First-principles data

We ran PBE+U on magnesium titanate (MgTiO3) [P4mm] (remark: doubtful) and found that its hole effective mass (harmonic mean over directions) is 1.401 m₀.
We ran DFT-PBEsol on NbTaLi2O6 [R-3] (-1% (0001) biaxial strain) and found that its a is 5.110 angstrom, its lattice parameter c is 13.82 angstrom, its density is 6.114 g/cm^3, its average nearest-neighbor distance is 1.965 angstrom, its shortest Ta nearest-neighbour distance is 1.981 angstrom and its maximum distance from Ta to its first-shell neighbors is 1.981 angstrom.
We ran SevenNet-0 (machine-learned potential) on Co2CuO3 [I4/mmm] (remark: not the ground state; doubtful: it relaxed to a cell whose proportions differ from the given one's by over 8%) and found that its volume per atom is 9.7 Å^3/atom.
Experimentally, MgTi2O5 (Cmcm) has a volume of 11.37 Å³/atom (diffraction). We ran rigid-ion Morse (force field) on karrooite (MgTi2O5) [Cmcm] and found that its volume per atom is 11.7 Å^3/atom.
In experiments on BiFeO3 (R3c), the volume is 12.47 Å³/atom (295 K, diffraction). When rhombohedral bismuth ferrite [R3c] is calculated with DFT-PBE, the volume per atom is 12.8 Å^3/atom.
When HfSi2 [Fddd] is calculated with AM05, the θD from the mean sound velocity is 486.6 K.
We ran DFT-PBEsol on CrRuCN [P63mc] (under 5 GPa) and found that its D(E) averaged from about 0.2 eV below to about 0.2 eV above EF is 0.659 states/eV per atom.
When Ge3C [P-4m2] is calculated with GFN1-xTB (tight binding), the volume per atom is 18.3 Å^3/atom.
When an isolated sheet of tantalum disulfide (TaS2) is calculated with DFT-PBE, the softest optical mode frequency at q = 0 (negative if unstable) is 217.9 1/cm.
When V5BaRb4O15 [C2/m] is calculated with PBE+U, the a is 16.48 angstrom, the unit cell dimension b is 5.973 angstrom, the lattice parameter c is 7.111 angstrom and the interaxial angle β in the conventional cell is 100.4 °.
We ran DFT-PBE on MnFeCoNi [Pmmm] (on the lattice of MnFePtNi) and found that its average nearest-neighbor distance is 2.629 angstrom and its average nearest-neighbor distance at the 12-coordinate Co site is 2.648 angstrom.
We ran PET-OMAD-S (machine-learned potential) on BiMg [P-6m2] (+2% (0001) biaxial strain) and found that its softest optical mode frequency at q = 0 (negative if unstable) is 124.9 1/cm.
We ran LDA+SOC on rock-salt ZrC [Fm-3m] and found that its D(E) averaged from about 0.2 eV below to about 0.2 eV above EF is 0.152 states/eV per atom and its mean Fermi velocity ⟨vF⟩ is 5.346 10⁵ m/s.
When WTa [Cmmm] is calculated with DFT-PBE, the density is 17.79 g/cm^3, the average nearest-neighbor distance is 2.790 angstrom, the a is 3.240 angstrom, the unit cell dimension b is 4.625 angstrom, the lattice parameter c is 4.544 angstrom and the smallest separation between any tungsten atom and another atom is 2.790 angstrom.
We ran DFT (LDA) on Al2PAs [R3m] (under 2 GPa) and found that its calculated smallest valence-to-conduction band gap at the same k-point is 2.104 eV.
We ran DFT-PBEsol on alpha-quartz-type FePO4 [P3121] (-1.5% biaxial strain in the (11-20) plane) (remark: not the ground state) and found that its net spin moment is 0.83 μB/atom.